## lead(II) zirconate in Cmcm, +0.8% axial strain in the [100] direction
GGA-PBEsol results
E_strain: 0.595 meV/atom
uniaxial stress (tension positive): 1.853 GPa

## In₂GeSiO₇ in Cm
GGA-PBEsol results
atomic volume: 12 Å³ per atom

## Zr2Si4C3Ge3 in P3m1
rev-vdW-DF2 results
formation enthalpy: 0.1 eV atom⁻¹

## Au₂PtMn₃Sb₃ in P3m1
GGA-PBEsol results
total magnetic moment per atom: 1.5 μB per atom

## SnGeTe2, sheet, +2% biaxial strain in its plane
LDA results
m_e*: 0.10 m0

## Sr2CaF6 in Immm, +1.2% biaxial strain in the (001) plane
PBE+D3 results
atomic volume: 16 Å³ per atom

## ordered Mg₀.₂₅Zn₀.₇₅O in Cm, under biaxial strain of -2.4% in the (100) plane
r²SCAN results
theoretical lowest direct bandgap: 1.798 eV
lab value: Mg0.25Zn0.75O (alloy, wurtzite, P63mc): band gap 3.8 eV (film, 300 K, optical absorption)

## MgSc7 in P-6m2, +2.4% biaxial strain in the (0001) plane
GGA-PBE results
DOS within ~0.2 eV of E_F: 1.878 states/eV per atom

## AlBiO₃ in R3m, under biaxial strain of -2.4% in the (0001) plane
r²SCAN results
remark: doubtful
minimum first-shell distance around Bi: 2.277 Å
longest Bi–X distance (X = first-shell neighbor): 2.277 Å

## WHfSe₅ in I4mm
GGA-PBEsol results
formation enthalpy: -0.2 eV atom⁻¹

## BAlSbAs in Cm
PBE+D3(BJ) results
remark: doubtful: it includes the strain energy of another functional's geometry
energy per atom referenced to the Pm-ordered phase with 50% unlike pairs: -37.94 meV/atom

## ordered SbOCl₀.₅Br₀.₅, isolated sheet, uniaxial strain ε_yy = +4.8%, y in-plane and ⊥ shortest lattice vector
LDA results
electron affinity χ: 5.3 eV